Computed values

formula	symmetry	case	experimental value	method	remark	result
NiPd3Ti2Ge3	Amm2, no. 38	ε_biax = +3% in the (001) plane, all other strains zero	-	r2SCAN	-	density of states within about 0.2 eV of the Fermi level 0.910 states/eV per atom; energy relative to the unstrained cell 26.86 meV/atom; mean in-plane stress, positive in tension 8.955 GPa
VTaNb2Ge2	Immm, no. 71	-	-	AM05	-	density of states within about 0.2 eV of the Fermi level 0.645 states/eV per atom
NiCo5Ir4	P4/mmm, no. 123	-	-	PBEsol	-	density of states within about 0.2 eV of the Fermi level 1.303 states/eV per atom; spin polarisation near the Fermi level -16.95 %; largest spin moment on one atom 1.412 μB
Ga5Zr3	Pmmm, no. 47	using the Ti3Ga5 cell parameters	-	MVS	-	density of states within about 0.2 eV of the Fermi level 0.342 states/eV per atom
Cu3Nb	I4/mmm, no. 139	-	-	PBEsol	-	density of states within about 0.2 eV of the Fermi level 0.362 states/eV per atom; mean Fermi velocity 4.110 10⁵ m/s
PtCu3Al	Imm2	+1.12% shear strain between [001] and [100]	-	HSE06	-	density of states within about 0.2 eV of the Fermi level 0.254 states/eV per atom; energy relative to the unstrained cell 0.218 meV/atom; shear stress 0.484 GPa
Cu5PtNi2	I4/mmm	-	-	PBEsol	-	density of states within about 0.2 eV of the Fermi level 0.806 states/eV per atom; shear modulus (Hill average) 68.05 GPa; Young's modulus (Hill average) 183.3 GPa; elastic constant C11 253.5 GPa; elastic constant C12 165.0 GPa; elastic constant C13 179.0 GPa
GaCoRuNb	F-43m, no. 216	-	-	WC	-	density of states within about 0.2 eV of the Fermi level 0.549 states/eV per atom; mean Fermi velocity 2.585 10⁵ m/s; spin polarisation near the Fermi level 79.14 %; largest spin moment on one atom 0.834 μB
MnRu	Pm-3m	on the lattice of MnFe	-	r2SCAN	-	density of states within about 0.2 eV of the Fermi level 0.462 states/eV per atom; mean Fermi velocity 6.371 10⁵ m/s; spin polarisation near the Fermi level 64.06 %; largest spin moment on one atom 3.132 μB
V3Ag	Pm-3m	at 2.5 GPa	-	PBEsol	-	density of states within about 0.2 eV of the Fermi level 1.618 states/eV per atom; mean Fermi velocity 2.461 10⁵ m/s
FeO	P63mc	on the lattice of CoO	FeO (Fm-3m): ordered moment 4.03 μB (for Fe, for the composition Fe₀.₉₉O, at 8 K, by neutron diffraction, on a powder)	PBEsol	doubtful	density of states within about 0.2 eV of the Fermi level 1.251 states/eV per atom; mean Fermi velocity 1.782 10⁵ m/s; largest spin moment on one atom 2.706 μB
IrLi2Br2Cl4	P-1, no. 2	-	-	r2SCAN-L	-	density of states within about 0.2 eV of the Fermi level 0.808 states/eV per atom
Pb4S3	R-3m, no. 166	-	-	MVS	-	density of states within about 0.2 eV of the Fermi level 0.306 states/eV per atom
V2HfSiC4	P3m1, no. 156	-	-	AM05	-	density of states within about 0.2 eV of the Fermi level 0.662 states/eV per atom
Hg4Au	I4/m, no. 87	-	-	PBEsol	doubtful: it relaxed to a cell whose proportions differ from the given one's by over 8%	density of states within about 0.2 eV of the Fermi level 0.354 states/eV per atom
BiRuTi6	Pm-3, no. 200	6 GPa	-	PBEsol	doubtful: the average over energy may be far from the value at the Fermi level itself, and can even change the other way	density of states within about 0.2 eV of the Fermi level 1.343 states/eV per atom
NiTa	Pm-3m, no. 221	-	-	HSE06	-	density of states within about 0.2 eV of the Fermi level 0.736 states/eV per atom; mean Fermi velocity 5.583 10⁵ m/s
Co2WHf3Ge3	Amm2, no. 38	-	-	rSCAN	-	density of states within about 0.2 eV of the Fermi level 0.508 states/eV per atom
MoRu8	I4/mmm	-	-	HSE06	-	density of states within about 0.2 eV of the Fermi level 0.837 states/eV per atom
Fe3NiO6	Cmmm, no. 65	uniaxial [001] strain of -4.5%, laterally clamped	-	AM05	-	density of states within about 0.2 eV of the Fermi level 0.814 states/eV per atom; spin polarisation near the Fermi level 1.31 %; largest spin moment on one atom 2.805 μB
Cu3Au4Pt	Pmmm, no. 47	-	-	vdW-DF-cx	-	density of states within about 0.2 eV of the Fermi level 0.318 states/eV per atom
Co5Y2P2	P4/mmm, no. 123	ε_biax = +3% in the (001) plane, all other strains zero	-	MGGAC	-	density of states within about 0.2 eV of the Fermi level 0.629 states/eV per atom; spin polarisation near the Fermi level -50.33 %; largest spin moment on one atom 1.603 μB
Cu2YBaSi2	P-3m1, no. 164	using the BaYCu2Ge2 cell parameters	-	HSE06	-	density of states within about 0.2 eV of the Fermi level 0.346 states/eV per atom
Mg3IrTa4	Pmmm, no. 47	using the Ta4IrZn3 cell parameters	-	r2SCAN+rVV10	-	density of states within about 0.2 eV of the Fermi level 0.486 states/eV per atom